Simulation summary

- Hg5S4Se (R3m): Stillinger-Weber (force field) shear modulus (Hill average) 22.96 GPa, Young's modulus (Hill average) 61.60 GPa, elastic constant C11 98.54 GPa, elastic constant C12 49.87 GPa, elastic constant C13 46.10 GPa, elastic constant C33 101.7 GPa
- Mg3HgO4 (P3m1): PET-OMAD-S (machine-learned potential) shear modulus (Hill average) 13.88 GPa, Young's modulus (Hill average) 39.91 GPa, elastic constant C11 139.2 GPa, elastic constant C12 81.48 GPa, elastic constant C13 87.06 GPa, elastic constant C33 186.8 GPa
- Ti4Ni3Cu (Pmmm): PET-OMat-S (machine-learned potential) shear modulus (Hill average) 28.66 GPa, Young's modulus (Hill average) 80.78 GPa, Poisson's ratio (Hill average) 0.409, longitudinal speed of sound in a polycrystal 5.357 km/s, transverse speed of sound in a polycrystal 2.102 km/s, elastic Debye temperature 295.7 K
- Sn5S2SeTe2 (C2/m): MACE-MPA-0 (machine-learned potential) shear modulus (Hill average) 18.80 GPa, Young's modulus (Hill average) 49.47 GPa, Poisson's ratio (Hill average) 0.316, longitudinal speed of sound in a polycrystal 3.481 km/s, transverse speed of sound in a polycrystal 1.805 km/s, elastic Debye temperature 196.8 K
- NaGaS2 (P-3m1): PET-MAD-S 1.6 (machine-learned potential) shear modulus (Hill average) 27.40 GPa, Young's modulus (Hill average) 71.12 GPa, elastic constant C11 120.6 GPa, elastic constant C12 55.42 GPa, elastic constant C13 20.38 GPa, elastic constant C33 103.5 GPa
- Na2Li2SrP2 (R-3m): PET-MAD-S 1.6 (machine-learned potential) shear modulus (Hill average) 30.87 GPa, Young's modulus (Hill average) 72.18 GPa, elastic constant C11 89.53 GPa, elastic constant C12 17.36 GPa, elastic constant C13 14.82 GPa, elastic constant C33 60.25 GPa
- CdZn2S2Te (P3m1): PET-OMat-S (machine-learned potential) shear modulus (Hill average) 21.79 GPa, Young's modulus (Hill average) 57.27 GPa, elastic constant C11 84.39 GPa, elastic constant C12 35.29 GPa, elastic constant C13 31.69 GPa, elastic constant C33 96.48 GPa
- Ti2CoAl8 (P4/mmm): EAM (force field) shear modulus (Hill average) 21.54 GPa, Young's modulus (Hill average) 58.38 GPa, elastic constant C11 89.74 GPa, elastic constant C12 58.28 GPa, elastic constant C13 56.44 GPa, elastic constant C33 83.13 GPa
- MgCdZn2Te2Se2 (C2): PET-OMAD-S (machine-learned potential) shear modulus (Hill average) 18.10 GPa, Young's modulus (Hill average) 48.23 GPa, highest zone-centre vibration of the computed cell 287.9 cm⁻¹, energy of mixing from MgCdZn2Te4 and MgCdZn2Se4 in the I-42m structure 9.936 meV/atom, Poisson's ratio (Hill average) 0.332, longitudinal speed of sound in a polycrystal 3.748 km/s
- Ta2NbRu6Pt3 (C2/m): MACE-MPA-0 (machine-learned potential) shear modulus (Hill average) 151.5 GPa, Young's modulus (Hill average) 388.1 GPa, highest zone-centre vibration of the computed cell 220.7 cm⁻¹, energy of mixing from NbRu2Pt and TaRu2Pt in the P4/mmm structure -1.091 meV/atom, Poisson's ratio (Hill average) 0.281, longitudinal speed of sound in a polycrystal 5.759 km/s
- Mg2Cd3SeS4 (Cm): PET-OMat-S (machine-learned potential) shear modulus (Hill average) 17.47 GPa, Young's modulus (Hill average) 47.10 GPa, highest zone-centre vibration of the computed cell 332.8 cm⁻¹, energy of mixing from Mg2Cd3Se5 and Mg2Cd3S5 in the Cm structure 10.92 meV/atom, Poisson's ratio (Hill average) 0.348, longitudinal speed of sound in a polycrystal 4.417 km/s
- CoAl3 (P63/mmc): PET-OMat-S (machine-learned potential) shear modulus (Hill average) 54.30 GPa, Young's modulus (Hill average) 142.2 GPa, elastic constant C11 207.7 GPa, elastic constant C12 134.0 GPa, elastic constant C13 48.86 GPa, elastic constant C33 242.1 GPa
- TaNb3As2P2 (Cm): PET-MAD-S 1.6 (machine-learned potential) shear modulus (Hill average) 95.09 GPa, Young's modulus (Hill average) 238.3 GPa, highest zone-centre vibration of the computed cell 376.9 cm⁻¹, energy of mixing from Nb2AsP and Ta2AsP in the Cm structure -0.519 meV/atom, Poisson's ratio (Hill average) 0.253, longitudinal speed of sound in a polycrystal 5.874 km/s
- CaBeSe2 (Cm): PBEsol shear modulus (Hill average) 16.68 GPa, Young's modulus (Hill average) 44.65 GPa, Poisson's ratio (Hill average) 0.339, longitudinal speed of sound in a polycrystal 4.231 km/s, transverse speed of sound in a polycrystal 2.091 km/s
- GaScAl3N5 (P1): PBEsol shear modulus (Hill average) 84.93 GPa, Young's modulus (Hill average) 220.9 GPa, highest zone-centre vibration of the computed cell 689.2 cm⁻¹, energy of mixing from GaAl4N5 and GaSc4N5 in the I-4 structure 33.53 meV/atom, Poisson's ratio (Hill average) 0.300, longitudinal speed of sound in a polycrystal 8.751 km/s
- CsRbCa2Sb2 (P4mm): PET-OMat-S (machine-learned potential) shear modulus (Hill average) 8.85 GPa, Young's modulus (Hill average) 22.64 GPa, elastic constant C11 34.47 GPa, elastic constant C12 5.47 GPa, elastic constant C13 11.92 GPa, elastic constant C33 26.53 GPa
- CaLaRhCo (Amm2): MACE-MPA-0 (machine-learned potential) (remark: doubtful: it relaxed to a cell whose proportions differ from the given one's by over 8%) shear modulus (Hill average) 21.61 GPa, Young's modulus (Hill average) 56.86 GPa, Poisson's ratio (Hill average) 0.316, longitudinal speed of sound in a polycrystal 3.663 km/s, transverse speed of sound in a polycrystal 1.901 km/s, elastic Debye temperature 220.7 K
- MgHgZnSe3 (P3m1): PBEsol shear modulus (Hill average) 17.16 GPa, Young's modulus (Hill average) 46.46 GPa, elastic constant C11 80.68 GPa, elastic constant C12 41.50 GPa, elastic constant C13 36.38 GPa
- Ir4P4Te3S (R3): PET-OMat-S (machine-learned potential) shear modulus (Hill average) 99.15 GPa, Young's modulus (Hill average) 247.1 GPa, highest zone-centre vibration of the computed cell 391.8 cm⁻¹, energy of mixing from IrPTe and IrPS in the P213 structure 58.02 meV/atom, Poisson's ratio (Hill average) 0.246, longitudinal speed of sound in a polycrystal 5.414 km/s
- CaB2HfO6 (R-3c): SevenNet-l3i5 (machine-learned potential) shear modulus (Hill average) 44.74 GPa, Young's modulus (Hill average) 118.3 GPa, elastic constant C11 227.2 GPa, elastic constant C12 76.38 GPa, elastic constant C13 67.41 GPa, elastic constant C33 144.4 GPa
- CaRuO3 (Cmcm): PET-OMAD-S (machine-learned potential) shear modulus (Hill average) 79.39 GPa, Young's modulus (Hill average) 206.0 GPa, Poisson's ratio (Hill average) 0.298, longitudinal speed of sound in a polycrystal 6.918 km/s, transverse speed of sound in a polycrystal 3.713 km/s, elastic Debye temperature 556.6 K; vs observed: Debye temperature 607 K (polycrystal, calorimetric, low-temperature heat capacity)
- SrAg2Te2 (I4/mmm): PET-OMAD-S (machine-learned potential) shear modulus (Hill average) 19.14 GPa, Young's modulus (Hill average) 50.87 GPa, elastic constant C11 80.56 GPa, elastic constant C12 23.96 GPa, elastic constant C13 36.77 GPa, elastic constant C33 95.24 GPa
- LiGdPtGe2 (I-4m2): SevenNet-l3i5 (machine-learned potential) shear modulus (Hill average) 31.42 GPa, Young's modulus (Hill average) 84.87 GPa, elastic constant C11 124.6 GPa, elastic constant C12 68.19 GPa, elastic constant C13 83.32 GPa, elastic constant C33 138.1 GPa
- Cd2In3AlO8 (R-3m): PBEsol shear modulus (Hill average) 51.77 GPa, Young's modulus (Hill average) 138.9 GPa, elastic constant C11 234.8 GPa, elastic constant C12 123.3 GPa, elastic constant C13 96.16 GPa
- La4TeSe3S2 (Pm): PET-OMat-S+D3(BJ) (machine-learned potential) shear modulus (Hill average) 13.24 GPa, Young's modulus (Hill average) 34.62 GPa, highest zone-centre vibration of the computed cell 216.3 cm⁻¹, energy of mixing from La2Te2S and La2Se2S in the R-3m structure 3.318 meV/atom, Poisson's ratio (Hill average) 0.308
- CsPN2 (Fd-3m): LDA shear modulus (Hill average) 133.4 GPa, Young's modulus (Hill average) 322.4 GPa, elastic constant C11 295.7 GPa, elastic constant C12 128.8 GPa, elastic constant C44 182.7 GPa
- Ga5P2As3 (Imm2): PET-OMat-S+D3(BJ) (machine-learned potential) shear modulus (Hill average) 42.90 GPa, Young's modulus (Hill average) 107.7 GPa, Poisson's ratio (Hill average) 0.255, Vickers hardness (empirical estimate) 6.478 GPa, longitudinal speed of sound in a polycrystal 5.189 km/s, transverse speed of sound in a polycrystal 2.976 km/s
- InGa5AlAs7 (R3m): PET-MAD-S 1.6 (machine-learned potential) shear modulus (Hill average) 37.17 GPa, Young's modulus (Hill average) 92.95 GPa, elastic constant C11 117.5 GPa, elastic constant C12 37.04 GPa, elastic constant C13 29.91 GPa, elastic constant C33 129.9 GPa
- CaMg6Sc (P-6m2): PET-OMat-S (machine-learned potential) shear modulus (Hill average) 17.64 GPa, Young's modulus (Hill average) 45.18 GPa, elastic constant C11 56.19 GPa, elastic constant C12 29.91 GPa, elastic constant C13 15.63 GPa, elastic constant C33 73.96 GPa
- YBS3 (C2/m): PET-OMAD-S (machine-learned potential) shear modulus (Hill average) 37.66 GPa, Young's modulus (Hill average) 97.11 GPa, Poisson's ratio (Hill average) 0.289, longitudinal speed of sound in a polycrystal 5.851 km/s, transverse speed of sound in a polycrystal 3.186 km/s, elastic Debye temperature 407.2 K
- Mg3CdZn4Te8 (P3m1): PET-OMAD-S (machine-learned potential) shear modulus (Hill average) 16.07 GPa, Young's modulus (Hill average) 42.65 GPa, elastic constant C11 63.76 GPa, elastic constant C12 31.93 GPa, elastic constant C13 25.46 GPa, elastic constant C33 76.07 GPa
- BePbN2 (I-42d): LDA shear modulus (Hill average) 81.84 GPa, Young's modulus (Hill average) 208.4 GPa, elastic constant C11 228.1 GPa, elastic constant C12 125.0 GPa, elastic constant C13 116.0 GPa